1. Mg3TiRh4 (R-3m): PBEsol+DMFT largest paramagnetic-state d-shell local moment at long times 0.047 μ_B, largest unscreened (instantaneous) d-shell local moment 1.540 μ_B, quasiparticle mass renormalization 1.107
2. Ti₆ZnGa (No. 200): PBEsol+DMFT calculated bandgap 0.0 eV
3. Nb2CN (Pmmn): DFT-LDA mean density of states in a window of roughly ±0.2 eV centred on E_F 0.413 states/eV per atom
4. HfIr₂Ga (No. 139): MS0 mean density of states in a window of roughly ±0.2 eV centred on E_F 0.217 states/eV per atom, average v_F 8.995 10⁵ m/s
5. Mg₂Zn₃Te₅ (No. 139): TASK mean density of states in a window of roughly ±0.2 eV centred on E_F 0.232 states/eV per atom
6. TaNb₅Ir₂ (No. 139): r²SCAN heat of formation -0.3 eV/atom
7. Cu₃Ti (No. 225): r²SCAN heat of formation -0.1 eV/atom
8. PbSi₃CGe₃ (No. 38), biaxial ε_∥ = +0.75%, (010) plane: HSE volume per atom 19 A^3/atom
9. Ag₄CuGaAs (No. 123), with the lattice vectors of Pd₄CuGaAs: HISS+SOC calculated bandgap 0.0 eV
10. Cs2SrMg2S4 (C2/m): GGA-PBEsol wavenumber of the lowest-lying optical phonon at the Brillouin zone centre (negative if imaginary) 39.06 1/cm, mean high-frequency relative permittivity 4.070, orientationally averaged refractive index in the long-wavelength limit 2.017
11. La₂Ti₂GeO₉ (No. 12): r2SCAN+D3(BJ)-ATM volume per atom 13 A^3/atom
12. EuCu₂Sn₂ (No. 12): HSE wavenumber of the lowest-lying optical phonon at the Brillouin zone centre (negative if imaginary) 78.46 1/cm
13. TaMoAsP (No. 44): r²SCAN volume per atom 16 A^3/atom
14. BAl₄Sb₅ (No. 82): r²SCAN hole effective mass (harmonic mean over directions) 0.189 mₑ
15. MoW₂N₃ (No. 155): AM05 volume per atom 10 A^3/atom
16. ScCo₂B₂ (No. 70): SevenNet-l3i5 (machine-learned potential) (remark: doubtful: it relaxed to a cell whose proportions differ from the given one's by over 8%) volume per atom 11 A^3/atom
17. RbLiTeO4 (I-4): r2SCAN+D3(BJ)-ATM (remark: without LO-TO splitting) maximum zone-center phonon frequency (no LO-TO splitting) 806 1/cm
18. rock salt barium telluride: GGA-PBEsol volume per atom 42 A^3/atom; vs observed: volume 42.62 Å³/atom (diffraction)
19. Mg3Pt2In (P4/mmm): MACE-MPA-0 (machine-learned potential) heat of formation -0.6 eV/atom
20. CdSc₂SeTe₃ (No. 1): r²SCAN hole effective mass (harmonic mean over directions) 1.745 mₑ
21. In₂Al₂As₃Sb (No. 160), +1% uniaxial strain parallel to [11̄00]: SG4 wavenumber of the lowest-lying optical phonon at the Brillouin zone centre (negative if imaginary) 25.01 1/cm
22. LuSb₂O₄Cl (No. 123): SCAN+rVV10 volume per atom 15 A^3/atom
23. KLa₂RuO₆ (No. 12): HSE (remark: not the ground state) highest spin magnetic moment among all atomic sites 1.877 μ_B
24. VNi (No. 123): GGA-PBEsol volume per atom 11 A^3/atom